Simulation summary

Measurements on unstrained CeO2 (cubic fluorite, Fm-3m) find a smallest direct gap of 3.27 eV (powder, UV-vis absorption). At the PBEsol+SOC level, fluorite CeO2 (+0.5% biaxial strain in the (111) plane) shows a calculated lowest direct band-gap energy E_dir of 1.998 eV.